We ran HISS on YNbO4 [P2/c] and found that its minimum optical phonon frequency ω_min at the Γ point (imaginary modes negative) is 143.8 cm^-1.
We ran EAM (force field) on Mo3Ag [Immm] (remark: doubtful: it relaxed to a cell whose proportions differ from the given one's by over 8%) and found that its bulk modulus K is 199 GPa.
We ran M06-SX on TiVMoRu [F-43m] (on the lattice of TiVMoCo) and found that its average DOS within approximately ±0.2 eV of the Fermi level is 0.543 states/eV per atom and its average electron speed at the Fermi level is 6.108 10⁵ m/s.
When Li2AuSi [F-43m] is calculated with CHGNet 0.3.0 (machine-learned potential), the atomic volume is 14.3 Å3/atom.
We ran HSE06 hybrid DFT on BaPbF6 [R-3m] and found that its formation energy is -2.80 eV per atom.
We ran r2SCAN meta-GGA on Cs3TeH [Pm-3m] and found that its formation energy is -0.86 eV per atom.
When trigonal BaSi2 [P-3m1] is calculated with r2SCAN meta-GGA, the average DOS within approximately ±0.4 eV of the Fermi level is 0.294 states/eV per atom, the G_VRH is 42.31 GPa, the isotropic Young's modulus in the Voigt–Reuss–Hill (VRH) scheme is 101.0 GPa, the elastic stiffness constant C11 is 123.8 GPa, the elastic stiffness constant C12 is 32.16 GPa and the elastic stiffness constant C13 is 26.40 GPa.
We ran r2SCAN meta-GGA on Rb3AgTe [P63/m] (in the Cs3AgTe lattice) and found that its mean nearest-neighbour (NN) spacing is 3.474 Å and its avg. NN distance at the Rb site (4 neighbors) is 3.812 Å.
We ran SOGGA on Pb2Ge3 [C2/m] and found that its calculated band gap is 0.00 eV.
When Sc2GeSb2Te7 [P-3m1] is calculated with r2SCAN+rVV10, the length of lattice vector a is 4.200 Å, the c-axis lattice parameter is 24.17 Å, the density is 5.841 g/cc, the mean nearest-neighbour (NN) spacing is 2.947 Å, the shortest Te–X distance (X in the first shell) is 2.844 Å and the longest Te bond length in the first coordination shell is 3.152 Å.
We ran HSE06 hybrid DFT on TiZn5 [Cmmm] and found that its average DOS within approximately ±0.2 eV of the Fermi level is 0.397 states/eV per atom, its G_VRH is 50.80 GPa, its isotropic Young's modulus in the Voigt–Reuss–Hill (VRH) scheme is 128.8 GPa, its Poisson's ratio (Voigt–Reuss–Hill average) is 0.268, its longitudinal sound velocity v_l (polycrystalline) is 4.811 km s⁻¹ and its shear sound speed (polycrystalline) is 2.708 km s⁻¹.
When Mg3Lu [Fm-3m] is calculated with HSE06 hybrid DFT, the calculated band gap is 0.00 eV.
When LiAg2NbSe3S [Cm] is calculated with DFT (PBEsol), the formation energy is -0.62 eV per atom.
We ran PET-MAD-S 1.6 (machine-learned potential) on Sr2MgAs2 [Cmc21] and found that its Tr(κ_L)/3 at 300 K is 2.137 W/(m K) and its mean phonon thermal conductivity κ_ph at 300 K, excluding phonon-isotope scattering is 2.153 W/(m K).
We ran HSE06 hybrid DFT on ordered Lu2Se2.5S0.5 [P-1] (in the Y4Se5S lattice) and found that its calculated band gap is 2.17 eV.
When TaO [R-3m] (at 16 GPa) is calculated with DFT-LDA, the average DOS within approximately ±0.2 eV of the Fermi level is 0.386 states/eV per atom and the average electron speed at the Fermi level is 8.530 10⁵ m/s.
When Ge2BiSbTe5 [Cm] is calculated with HSE06 hybrid DFT, the calculated minimum vertical band gap is 0.453 eV and the orientationally averaged effective hole mass (harmonic average) is 0.245 m_0.
We ran DFT (PBEsol) on anti-ReO3 Cu3N (remark: without LO-TO splitting) and found that its ω_max(Γ) is 673 cm^-1. Experiment gives Cu3N (cubic anti-ReO3, Pm-3m) a highest zone-centre phonon of 629.1 cm⁻¹ (film, FTIR reflectivity and transmissivity).
When Zn2Sn2S3Se [Cm] is calculated with HISS, the calculated minimum vertical band gap is 2.556 eV.
We ran r2SCAN+rVV10 on BaIr2Cu [R3m] and found that its formation energy is -0.15 eV per atom.
When Ca2NiAuN [P4/mmm] is calculated with HSE06 hybrid DFT (remark: doubtful: the average over energy may be far from the value at the Fermi level itself, and can even change the other way), the average DOS within approximately ±0.2 eV of the Fermi level is 0.385 states/eV per atom.
When CN2OS2 [P212121] (at 2 GPa) is calculated with PBEsol+D3 (remark: doubtful: it relaxed to a cell whose proportions differ from the given one's by over 8%), the atomic volume is 14.0 Å3/atom.
We ran HSE06 hybrid DFT on Zr3C2 [R-3m] (remark: doubtful: it includes the strain energy of another functional's geometry) and found that its formation energy is -0.87 eV per atom.
We ran r2SCAN meta-GGA on W2Nb2Ge3Si5 [P4mm] and found that its ρ_ab (phonon-limited, 300 K) is 13.68 micro-ohm cm, its c-axis electron-phonon resistivity at 300 K is 42.26 micro-ohm cm, its electron-phonon mass enhancement parameter λ is 0.206 and its electron mean free path at 300 K is 12.81 nm.
We ran DFT-LDA on ordered K2Se0.5Te0.5 [R-3m] (remark: doubtful) and found that its orientationally averaged effective hole mass (harmonic average) is 2.259 m_0.
We ran r2SCAN+D4 on Ca2MgO3 [Immm] (at 3 GPa) and found that its minimum optical phonon frequency ω_min at the Γ point (imaginary modes negative) is 79.70 cm^-1, its average ε_∞ is 3.442 and its n_avg (long-wavelength limit, mean over directions) is 1.855.
When ordered Hf0.5Zr0.5S1.5Se0.5 [Pm] is calculated with HSE06+D3, the calculated band gap is 1.55 eV.
When AgHg2InSe2S2 [Cm] is calculated with MS0, the atomic volume is 26.9 Å3/atom.
When ordered MgSe0.5Te0.5 [R-3m] is calculated with HSEsol, the calculated minimum vertical band gap is 2.047 eV.
We ran HSE06 hybrid DFT on ilmenite-type ZnGeO3 [R-3] and found that its calculated minimum vertical band gap is 4.632 eV.
We ran PET-MAD-S 1.6 (machine-learned potential) on KAgAsCl6 [C2] and found that its G_VRH is 3.83 GPa, its isotropic Young's modulus in the Voigt–Reuss–Hill (VRH) scheme is 10.41 GPa, its Poisson's ratio (Voigt–Reuss–Hill average) is 0.359, its longitudinal sound velocity v_l (polycrystalline) is 2.514 km s⁻¹, its shear sound speed (polycrystalline) is 1.179 km s⁻¹ and its Θ_D (elastic) is 128.5 K.
When Cd3STe2 [Imm2] is calculated with DFT (PBEsol), the atomic volume is 30.7 Å3/atom.